Simulation summary

Q: What does PBEsol give for a (001) surface slab of Ni2Cu3 (roughly 12 Å in thickness, a {110} face of the cubic parent, outermost copper substituted with silver)?
A: The work function φ is 4.60 eV.

Q: What does LDA give for a sheet of GaS (space group R-3m) (1 layer)?
A: The electron affinity (EA) is 3.85 eV.

Task: estimate the PBE result for SnGe7 (space group P-43m).
Answer: polycrystalline longitudinal sound velocity 4.532 km s⁻¹, S-wave velocity of the polycrystalline material 2.729 km s⁻¹ and θD from the mean sound velocity 305.6 K

Task: estimate the LDA result for the (101) surface of Hf2Si (space group I4/mcm) (10.0 Å film).
Answer: density of states within about 0.2 eV of the Fermi energy 0.653 states/eV per atom

Task: estimate the optB88-vdW result for a sheet of BiSbSeTe2 (space group R3m) (2 layers) (remark: doubtful).
Answer: electron affinity (EA) 3.53 eV

Q: What does r2SCAN give for the (11-20) surface of MgCd2Te3 (space group P3m1) (9.3 Å film)?
A: The ionization potential (IP) is 5.76 eV.

Task: estimate the MACE-MPA-0 (machine-learned potential) result for the (11-20) surface of nickeline (NiAs) (space group P63/mmc) (9.1 Å film).
Answer: surface energy 0.93 J/m2

In the lab, bulk LiZnN (F-43m) shows a band gap of 1.98 eV (photoacoustic spectroscopy).
Task: estimate the RPBE+D3 result for half-Heusler lithium zinc nitride(110) surface (8.7 Å slab).
Answer: theoretical energy gap 0.56 eV

Q: What does PBE give for CdAs(001) surface (space group Pbca) (4.1 Å slab)?
A: The electron affinity (EA) is 3.53 eV.

In experiments on CdO (Fm-3m), the smallest direct gap is 2.29 eV (polycrystal, Burstein-shifted, degenerate n-type, 0.9-1.6e20 electrons per cm3, photocurrent quantum-yield spectra).
Q: What does HSE06+D3(BJ) give for zinc-blende cadmium oxide(110) surface (5.4 Å slab)?
A: The theoretical minimum direct band gap is 1.919 eV.

Measurements on Sb2Se3 (Pnma) find an electron affinity of 4.15 eV.
Q: What does HSE06@PBE give for a freestanding sheet of Sb2Se3 (antimony selenide) (space group Pnma) (thickness 1 layer)?
A: The electron affinity (EA) is 4.12 eV.

Task: estimate the HSEsol result for Cu2InAlO4(10-10) surface (space group P-3m1) (13.3 Å slab).
Answer: electron affinity (EA) 4.03 eV

Task: estimate the r2SCAN result for a neutral palladium vacancy in IrPt2PdSi4 (space group Pm) (biaxial ε∥ = +2%, (001) plane in the ordered lattice's basis, cell size 32 atoms, μi at pure-element values) (remark: doubtful: it includes the strain energy of another functional's geometry).
Answer: energy of formation 2.42 eV

Q: What does PBE give for CaNi2As2 (space group I4/mmm)?
A: The volume per atom is 16.8 Å3/atom.

Q: What does PBE+D3(BJ) give for a neutral palladium-on-tantalum antisite defect in Ta2PdS6 (space group C2/m) (periodic cell with 27 atoms)?
A: The average outward relaxation of the first-neighbor shell around the defect is 0.040 Å and the maximum host-atom displacement is 0.326 Å.

Q: What does PBE give for CoAgCu3(010) surface (space group Imm2) (3.7 Å slab)?
A: The mean nearest-neighbour (NN) spacing is 2.523 Å, the vertical distance between the film's topmost and bottommost nuclei is 2.780 Å and the minimum atomic pair distance r_min is 2.483 Å.

Experiment gives HfAl3 (I4/mmm) a band gap of 0 eV (metallic, no gap).
Q: What does r2SCAN give for HfAl3 (hafnium trialuminide) (space group Fmmm)?
A: The theoretical energy gap is 0.00 eV.

Q: What does SevenNet-0 (machine-learned potential) give for Pb2ZrSnO6 (space group P4mm)?
A: The formation energy per atom is -1.95 eV/atom.

Q: What does r2SCAN+rVV10 give for MoRuAl4(100) surface (space group Cmmm) (6.8 Å slab)?
A: The density of states within about 0.2 eV of the Fermi energy is 0.707 states/eV per atom.

Task: estimate the PBE+D3(BJ) result for a neutral molybdenum-on-tungsten antisite defect (site 2 of 3) in W3MoS2Se6 (space group Pm) (24-atom cell, μi = μi(pure element)).
Answer: energy of formation -0.35 eV

Q: What does PBEsol give for a (100) surface slab of MnAlGe (manganese aluminum germanide) (approx. thickness 8 Å, Hf instead of the outermost Mn)?
A: The density of states within about 0.2 eV of the Fermi energy is 0.517 states/eV per atom, the spin polarization near the Fermi level is -11.92 % and the largest local magnetic moment (spin contribution) is 2.116 μ_B.

Task: estimate the LDA result for a neutral Mg-on-Sn antisite in MgCu4Sn (space group F-43m) (24-atom cell).
Answer: density of states within about 0.4 eV of the Fermi energy 0.329 states/eV per atom

Q: What does PBEsol give for a substitutional magnesium impurity at the copper site (site 1 of 2) in famatinite-type Cu3AsSe4 (1 out of 12)?
A: The density of states within about 0.4 eV of the Fermi energy is 0.391 states/eV per atom.

In the lab, GeSe (Pnma) shows a smallest direct gap of 1.52 eV (nanostructure, 4 layers, diffuse reflectance).
Task: estimate the LDA result for a sheet of rhombohedral GeSe (space group R3m) (1 layer).
Answer: theoretical minimum direct band gap 2.465 eV

Q: What does HSE06 give for PbFCl-type barium hydride chloride(100) surface (4.4 Å slab)?
A: The theoretical energy gap is 5.13 eV.

Task: estimate the PET-OMAD-S+D3(BJ) (machine-learned potential) result for AlGa3Te2SeS (space group P3m1).
Answer: bulk modulus K 36 GPa

Q: What does PBE+D3(BJ) give for a neutral S vacancy in TaPtS2Se2 (space group P-3m1) (24-atom cell)?
A: The average outward relaxation of the first-neighbor shell around the defect is -0.013 Å and the maximum host-atom displacement is 0.036 Å.

In the lab, CaF2 (Fm-3m) shows a surface energy of 0.45 J/m² (experimental).
Q: What does PET-MAD-S 1.6+D3(BJ) (machine-learned potential) give for the (010) surface of CaF2 (space group Pnma) (7.3 Å film)?
A: The surface energy is 0.86 J/m2.

In the lab, ZnO (wurtzite, P63mc) shows a band gap of 3.37 eV.
Task: estimate the HSE06@PBE result for ZnO (space group P42/mnm).
Answer: theoretical minimum direct band gap 2.600 eV

Q: What does PET-OMat-S (machine-learned potential) give for CoPd3Ni2 (space group C2/m)?
A: The G_VRH is 72.56 GPa, the Hill-averaged Young's modulus is 190.2 GPa, the Poisson's ratio (Voigt–Reuss–Hill average) is 0.311, the polycrystalline longitudinal sound velocity is 5.061 km s⁻¹, the S-wave velocity of the polycrystalline material is 2.651 km s⁻¹ and the θD from the mean sound velocity is 372.8 K.

Task: estimate the PBEsol result for a neutral silicon vacancy in NaAlSi (space group P4/nmm) (+0.75% biaxial (001) strain, 24-atom supercell, elemental reference states).
Answer: energy of formation 1.18 eV

Q: What does LDA (VWN) give for Th3ScAs4 (space group Pm-3m) (remark: doubtful: it includes the strain energy of another functional's geometry)?
A: The E_mix (ref. ThAs and ScAs, both Fm-3m) is 81.09 meV/atom.